| Crystal | Space group | System | Functional | Remark | Result | experimental value |
|---|---|---|---|---|---|---|
| orthorhombic FeCoB | Fmmm, No. 69 | - | r2SCAN meta-GGA | - | volume per atom 9 A^3/atom | - |
| trigonal ScInAlN3 | P3m1, No. 156 | - | HSEsol | - | theoretical electronic band gap 2.1 eV | - |
| TlBiOSe | C2/m | - | DFT (PBE) | doubtful | electron effective mass m* 0.16 mₑ | - |
| coccinite (mercury(II) iodide) | - | - | DFT-LDA | - | volume per atom 38 A^3/atom | volume 39.46 Å³/atom (diffraction) |
| MnVO4 | P21/c | +2.4% biaxial strain in the (010) plane, other dimensions held | DFT (PBE) | - | net spin moment 0.7 μB per atom | - |
| Ba2FeNbO6 | P4/mmm | - | PET-OMat-S (machine-learned potential) | not the ground state; without LO-TO splitting | highest phonon wavenumber at q = 0 (without LO–TO splitting) 658 cm⁻¹ | - |
| tetragonal ZnSnO2 | P4mm, No. 99 | - | r2SCAN meta-GGA | doubtful | hole effective mass mh* harmonically averaged over directions 1.091 mₑ | - |
| PbHgSe2 | - | sheet, -0.75% biaxial strain in its plane | DFT (PBEsol) | - | lowest q = 0 optical phonon frequency ν_opt (minus sign if imaginary) 11.18 cm⁻¹ | - |
| orthorhombic BaSrZrTiO6 | Pmmm, No. 47 | - | DFT (PBEsol) | - | electron effective mass m* 0.58 mₑ | - |
| Cd2AsI | - | free-standing 2D crystal, same cell size and shape as Cd2AsBr | DFT (PBE) | doubtful | electron affinity 4.0 eV | - |
| monoclinic WMo3S4Se4 | Pm, No. 6 | -2% biaxial strain parallel to (001) | PET-OMAD-S+D3(BJ) (machine-learned potential) | - | volume per atom 17 A^3/atom | - |
| simple cubic germanium | Pm-3m, No. 221 | - | DFT (PBEsol) | - | second-order elastic constant C44 8.71 GPa; Poisson's ratio (Hill) 0.361; polycrystalline longitudinal sound velocity 4.168 km s⁻¹; aggregate shear-wave velocity VS 1.943 km s⁻¹; Debye temperature derived from elastic moduli 244.3 K | Ge (Fd-3m): Poisson's ratio 0.207 (isotropic average of measured elastic constants), transverse speed of sound 3.18 km/s (298 K, quasi-isotropic), Debye temperature 374 K; Ge (cubic, Fd-3m): longitudinal speed of sound 5.295 km/s (0 K) |